{"formula": "B2NAs", "sg": "P-4m2, no. 115", "case": "at 3 GPa", "xc": "revTPSS", "volume per atom [A^3/atom]": 9.4}
{"formula": "Ni2Ga3", "sg": "P-3m1, no. 164", "case": "(0001) in-plane biaxial strain of +1%", "xc": "PET-OMAD-S (machine-learned potential)", "volume per atom [A^3/atom]": 13.7, "experiment": "unstrained Ni2Ga3 (P-3m1): volume 13.89 Å³/atom (diffraction)"}
{"formula": "HfTiC", "sg": "R3m, no. 160", "xc": "PET-OMat-S (machine-learned potential)", "volume per atom [A^3/atom]": 14.8}
{"formula": "B4PN3", "sg": "Cm, no. 8", "xc": "PET-OMAD-S (machine-learned potential)", "volume per atom [A^3/atom]": 7.3}
{"formula": "Os", "sg": "P63/mmc, no. 194", "case": "(0001) in-plane biaxial strain of -1.6%", "xc": "SevenNet-0 (machine-learned potential)", "volume per atom [A^3/atom]": 14.3, "experiment": "unstrained Os (P63/mmc): volume 13.98 Å³/atom (diffraction)"}
{"formula": "beta-MoB", "sg": "Cmcm", "xc": "PET-OMat-S (machine-learned potential)", "volume per atom [A^3/atom]": 10.4, "experiment": "MoB (I41/amd): volume 10.23 Å³/atom (diffraction)"}
{"formula": "L12 LaPd3", "case": "(001) in-plane biaxial strain of -1.2%", "xc": "PET-OMAD-S (machine-learned potential)", "volume per atom [A^3/atom]": 17.4, "experiment": "unstrained LaPd3 (Pm-3m): volume 18.89 Å³/atom (diffraction)"}
{"formula": "ZrWC2", "sg": "P-6m2, no. 187", "xc": "r²SCAN+rVV10", "volume per atom [A^3/atom]": 11.3}
{"formula": "ZnHg3S4", "sg": "P-43m, no. 215", "xc": "Stillinger-Weber (force field)", "volume per atom [A^3/atom]": 23.8}
{"formula": "B2 MoW", "sg": "Pm-3m, no. 221", "xc": "DFT (LDA)", "volume per atom [A^3/atom]": 15.2}
{"formula": "Ta3Al5", "sg": "P4/mmm", "xc": "DFT-PBE", "volume per atom [A^3/atom]": 16.5}
{"formula": "fluorite-type SrCl2", "sg": "Fm-3m, no. 225", "case": "at 0.5 GPa", "xc": "PET-OMAD-S (machine-learned potential)", "volume per atom [A^3/atom]": 27.1, "experiment": "SrCl2 (Fm-3m) at ambient pressure: volume 28.23 Å³/atom (diffraction)"}
{"formula": "rocksalt HfC", "xc": "DFT-PBE", "volume per atom [A^3/atom]": 12.6}
{"formula": "CsCl-type LiAg", "case": "(110) in-plane biaxial strain of -1%", "xc": "DFT (r2SCAN)", "volume per atom [A^3/atom]": 15.3, "experiment": "unstrained LiAg (Pm-3m): volume 15.90 Å³/atom (diffraction)"}
{"formula": "Na4I3F", "sg": "Pm-3m, no. 221", "xc": "DFT (LDA)", "volume per atom [A^3/atom]": 27.6}
{"formula": "hcp Cd", "case": "(10-10) in-plane biaxial strain of +1.5%", "xc": "RPBE+D3", "volume per atom [A^3/atom]": 24.0, "experiment": "unstrained Cd (P63/mmc): volume 21.59 Å³/atom (diffraction)"}
{"formula": "ZrTaCu2", "sg": "P-6m2", "xc": "PET-OMAD-S (machine-learned potential)", "volume per atom [A^3/atom]": 15.8}
{"formula": "Cu3In2GaO6", "sg": "C2/m, no. 12", "xc": "WC", "volume per atom [A^3/atom]": 12.9}
{"formula": "TaHfC2", "sg": "P-3m1, no. 164", "xc": "PET-OMAD-S (machine-learned potential)", "volume per atom [A^3/atom]": 12.1}
{"formula": "TiP-type ZrAs", "sg": "P63/mmc", "case": "+2% biaxial strain in the (0001) plane", "xc": "PET-MAD-S 1.6 (machine-learned potential)", "volume per atom [A^3/atom]": 20.9, "experiment": "unstrained ZrAs (P63/mmc): volume 20.16 Å³/atom (diffraction)"}
{"formula": "wurtzite ZnO", "sg": "P63mc, no. 186", "case": "at 12 GPa", "xc": "DFT-PBEsol", "volume per atom [A^3/atom]": 11.0, "experiment": "ZnO (P63mc) at ambient pressure: volume 11.90 Å³/atom (298 K, diffraction)"}
{"formula": "SrSn2Sb2", "sg": "P-3m1, no. 164", "xc": "DFT (r2SCAN)", "volume per atom [A^3/atom]": 34.0}
{"formula": "zincblende ZnSe", "sg": "F-43m, no. 216", "xc": "DFT-PBE", "volume per atom [A^3/atom]": 23.5, "experiment": "volume 22.55 Å³/atom (diffraction)"}
{"formula": "BeZn2S3", "sg": "P3m1, no. 156", "case": "(10-10) in-plane biaxial strain of +1%", "xc": "PET-OMat-S+D3(BJ) (machine-learned potential)", "volume per atom [A^3/atom]": 17.8}
{"formula": "hcp Mg", "sg": "P63/mmc", "xc": "MEAM (force field)", "volume per atom [A^3/atom]": 23.2, "experiment": "volume 23.24 Å³/atom (diffraction)"}
{"formula": "zincblende AlAs", "sg": "F-43m, no. 216", "case": "(110) in-plane biaxial strain of +0.75%", "xc": "GFN1-xTB (tight binding)", "volume per atom [A^3/atom]": 21.9, "experiment": "unstrained AlAs (F-43m): volume 22.67 Å³/atom (diffraction)"}
{"formula": "LaPt2B2C", "sg": "I4/mmm, no. 139", "xc": "BLYP", "volume per atom [A^3/atom]": 14.3}
{"formula": "delta-TiH2", "case": "(001) in-plane biaxial strain of +2%", "xc": "DFT (r2SCAN)", "volume per atom [A^3/atom]": 7.1, "experiment": "unstrained TiH2 (Fm-3m): volume 7.42 Å³/atom (diffraction)"}
{"formula": "CaCN2", "sg": "R-3m, no. 166", "xc": "DFT (r2SCAN)", "volume per atom [A^3/atom]": 14.6, "experiment": "volume 14.54 Å³/atom (diffraction)"}
{"formula": "LaRu2", "sg": "P6/mmm, no. 191", "xc": "DFT-PBEsol", "volume per atom [A^3/atom]": 21.9, "experiment": "LaRu2 (Fd-3m): volume 19.10 Å³/atom (diffraction)"}
{"formula": "α-CsCl", "sg": "Pm-3m", "case": "at 3 GPa", "xc": "DFT (r2SCAN)", "volume per atom [A^3/atom]": 31.4, "experiment": "CsCl (Pm-3m) at ambient pressure: volume 35.04 Å³/atom (diffraction)"}
{"formula": "BPSe4", "sg": "I-4, no. 82", "xc": "DFT-PBEsol", "volume per atom [A^3/atom]": 22.3}